DFT results

formula  symmetry  case  functional  remark  result  experimental value
rhombohedral TiCuNi4  R3m, #160  -  EAM (force field)  -  modulus of rigidity (Hill average) 59.14 GPa; polycrystalline Young's modulus (Hill) 154.4 GPa; Γ-point frequency of the computational cell's topmost phonon branch 432.6 1/cm; energy of mixing ΔE_mix (reference states: TiCu5 and TiNi5, both in space group F-43m) 18.99 meV per atom; Poisson's ratio from the Hill-averaged bulk and shear moduli 0.305; longitudinal sound speed in the polycrystalline material 5.226 km/s  -
chalcopyrite copper gallium diselenide  I-42d, #122  point defect Ta(Cu), 1 of 8 replaced  DFT-PBEsol  doubtful: the moment doesn't fit the electron count, so bands are partly filled on this k-mesh  total spin magnetic moment of the cell 0.663 μ_B; largest single-site spin moment (m_max) 0.231 μ_B  -
HfTa5Mo4  P4/mmm  (101) surface, 9.5 Å film  HISS  -  DOS near EF (about ±0.2 eV) 0.711 states/eV per atom  -
trigonal HfTiGe  P31m, #157  point defect V(Ge)^{0} (next to 3 Hf and 6 Ti), vs. pure elements, 27 atoms/cell  SCAN+rVV10  doubtful: it includes the strain energy of another functional's geometry  E_f 3.93 eV  -
VMo4Si10  I4/mmm  -  r²SCAN+rVV10  doubtful: it includes the strain energy of another functional's geometry  formation enthalpy -0.47 eV/atom  -
(101) tetragonal Pd2Ge surface  I4/mmm, #139  t_film = 13.3 Å  r²SCAN+rVV10  -  E_surf 1.21 J/m^2  -
Sn4Hg2Se2STe3  Pm  -  DFT-HSE06  -  ρ_calc 6.549 g/cm^3; nearest-neighbor distance averaged over all atoms 2.771 angstrom; lattice parameter along the a axis 7.635 angstrom; lattice parameter b 4.413 angstrom; lattice parameter c 11.19 angstrom; ∠(a, c) of the conventional cell 102.9 °  -
(0001) rhombohedral palladium surface  R-3m, #166  t_film = 6.8 Å  WC  doubtful: it includes the strain energy of another functional's geometry  E_surf 1.62 J/m^2  Pd (fcc, Fm-3m): mean surface energy = 2.1 J/m²
orthorhombic LaAuAl  Imm2, #44  -  PET-MAD-S 1.6 (machine-learned potential)  -  minimum optical phonon frequency ω_min at the Γ point (imaginary modes negative) 38.99 1/cm  -
tetragonal SrAu3Ga4  P4/mmm, #123  -  DFT (LDA)  -  DOS near EF (about ±0.4 eV) 0.358 states/eV per atom  -
cubic LiHfPtAl  F-43m, #216  -  DD-RSH-CAM  -  calculated maximum gap around the Fermi energy 1.619 eV; calculated energy gap between occupied and unoccupied states 1.619 eV  -
HfZrCSb  P-3m1  neutral C interstitial, 32-atom cell  DFT-HSE06  -  DOS near EF (about ±0.4 eV) 0.373 states/eV per atom  -
cubic Mg4AlNbO8  F-43m, #216  point defect V(Mg)^{0}, vs. pure elements, 56 atoms/cell  r²SCAN+rVV10  -  E_f 8.84 eV  -
monoclinic strontium yttrium tantalate  P2_1/c, #14  -  HISS+SOC  -  calculated min. direct gap 6.347 eV  band gap = 4.7 eV (powder, diffuse reflectance)
arsenic triselenide  -  ultrathin sheet  DFT-PBEsol  -  IP 5.14 eV  -
monoclinic InGa5Sb6  P2, #3  point defect P(Sb) (next to 3 Ga and 1 In), 1 of 12 replaced  DFT (LDA)  doubtful: the k-points may have missed a band edge, or a crossing of bands  calculated energy gap between occupied and unoccupied states 0.021 eV  -